Computed values

Q: What does HSE give for cubic AlIrTaLi in F-43m?
A: The calculated band gap is 1.09 eV.

Q: What does GGA-PBEsol give for SrNi2Si in Pmmn?
A: The elastic Debye temperature is 311.5 K.

Q: What does GGA-PBEsol give for MgGa2Se3Te in P1 (+1.5% uniaxial strain along [010])?
A: The volume is 26.7 Å³ per atom.

Task: estimate the MACE-MPA-0 (machine-learned potential) result for cubic Zn₂NbMg in Fm-3m.
Answer: volume 16.2 Å³ per atom

Task: estimate the r²SCAN result for InGa2AlSb4 in Amm2 (-3% biaxial strain in the (100) plane).
Answer: lowest optical phonon at the zone centre (negative if imaginary) 34.05 cm⁻¹

Q: What does PBE0 give for orthorhombic sodium borofluoride (3 GPa)?
A: The calculated smallest direct gap is 11.81 eV.

Q: What does HISS+SOC give for cubic Sr₄As in Pm-3m?
A: The calculated band gap is 0.00 eV.

Task: estimate the r²SCAN+SOC result for Cu2IrHg in P4/mmm.
Answer: calculated band gap 0.00 eV

Task: estimate the LDA (VWN) result for monoclinic Mo₂SSe₂Te in Pm.
Answer: hole mass (harmonic mean over directions) 1.148 m_e

Q: What does GGA-PBEsol give for orthorhombic AlRu₃Sc₂ in Cmmm?
A: The density of states within about 0.2 eV of the Fermi level is 0.872 states/eV per atom, the shear modulus (Hill average) is 68.51 GPa, the Young's modulus (Hill average) is 181.5 GPa, the Drude plasma energy (mean over directions) is 5.585 eV, the resistivity times mean free path, ρλ (mean over directions) is 8.074 10⁻¹⁶ Ω m² and the Poisson's ratio (Hill average) is 0.325.

Experimentally, BiNbO4 (phase not stated) has a band gap of 2.6 eV.
Q: What does MS-B86bl give for tetragonal bismuth orthoniobate in I4₁/a?
A: The calculated band gap is 3.12 eV.

Task: estimate the r²SCAN result for tetragonal Cu₄CdO₅ in I-4m2.
Answer: lowest optical phonon at the zone centre (negative if imaginary) 48.70 cm⁻¹

Q: What does vdW-DF3-opt2 give for monoclinic SnCdAu₂SeTe₃ in Cm (remark: doubtful: the cells may differ in a second way, such as a distortion that only some of them made, so their differences needn't come from the stated change)?
A: The volume is 31.7 Å³ per atom.

Task: estimate the r²SCAN result for orthorhombic CaGeF₄ in Amm2.
Answer: hole mass (harmonic mean over directions) 2.931 m_e, shear modulus (Hill average) 27.92 GPa, Young's modulus (Hill average) 73.49 GPa, Poisson's ratio (Hill average) 0.316 and longitudinal speed of sound in a polycrystal 5.293 km/s

Task: estimate the GGA-PBEsol result for tetragonal ordered CdSe₀.₅S₀.₅ in P-4m2 ((2,2) superlattice).
Answer: volume 26.4 Å³ per atom

Q: What does r²SCAN+D3(BJ) give for Zr3SeS5 in R3 (+0.5% biaxial strain in the (0001) plane)?
A: The energy relative to the unstrained cell is 0.584 meV/atom and the mean in-plane stress, positive in tension is 0.794 GPa.

Q: What does r²SCAN give for tetragonal Mo₂WZrSi₈ in P4/mmm?
A: The resistivity at 300 K is 23.9 μΩ cm.

Task: estimate the GGA-PBEsol result for tetragonal AuPd₂V in P4/mmm.
Answer: bulk modulus 199 GPa

Q: What does rVV10 give for cubic Ag₃Li in Pm-3m?
A: The volume is 17.4 Å³ per atom.

Q: What does HSE give for TiWSi2 in Pmn21 (remark: doubtful: it includes the strain energy of another functional's geometry)?
A: The formation energy is -0.41 eV per atom.

Task: estimate the r²SCAN+SOC result for rhombohedral ZnNaSeH in R-3m (-0.75% (11-20) biaxial strain).
Answer: volume 18.1 Å³ per atom

Q: What does DD-PBE0 give for BaAg2SnS2Se2 in C2 (+2% biaxial strain in the (001) plane, other dimensions held)?
A: The calculated band gap is 1.39 eV.

Task: estimate the PET-OMAD-S (machine-learned potential) result for rhombohedral Al₃GaInN₅ in R3m (remark: without LO-TO splitting).
Answer: highest zone-center phonon frequency 824 cm⁻¹

Q: What does GGA-PBEsol give for rhombohedral ErCsS₂ in R-3m?
A: The lowest optical phonon at the zone centre (negative if imaginary) is 56.54 cm⁻¹.

Task: estimate the GGA-PBEsol result for rhombohedral In₃BP₃As in R3m (remark: without LO-TO splitting).
Answer: highest zone-center phonon frequency 699 cm⁻¹

Task: estimate the GGA-PBEsol result for tetragonal Zn₄CuIr in P4/mmm.
Answer: volume 15.9 Å³ per atom

As measured, CaNiN (P42/mmc) has a volume of 14.98 Å³/atom (diffraction).
Task: estimate the GGA-PBEsol result for tetragonal calcium nickel nitride in P4₂/mmc.
Answer: volume 14.3 Å³ per atom

Q: What does WC give for orthorhombic ordered Hf₀.₅Ti₀.₅Te₂ in Imm2 (remark: doubtful: the cell's symmetry or starting geometry may have kept it from a lower structure)?
A: The density of states within about 0.4 eV of the Fermi level is 0.626 states/eV per atom.

Q: What does GGA-PBEsol give for RbBC in P63/mmc?
A: The bulk modulus is 122 GPa.

Q: What does GGA-PBEsol give for tetragonal InScY₂N₄ in P4mm (+2% (001) biaxial strain)?
A: The energy relative to the unstrained cell is 9.744 meV/atom and the mean in-plane stress, positive in tension is 5.872 GPa.

Task: estimate the TM result for hexagonal scandium monotelluride in P6₃/mmc (+1.6% (0001) biaxial strain).
Answer: density of states within about 0.2 eV of the Fermi level 0.573 states/eV per atom, energy relative to the unstrained cell 3.122 meV/atom and mean in-plane stress, positive in tension 1.270 GPa

Task: estimate the MS2 result for BeZn2Se2Te in P3m1.
Answer: volume 22.4 Å³ per atom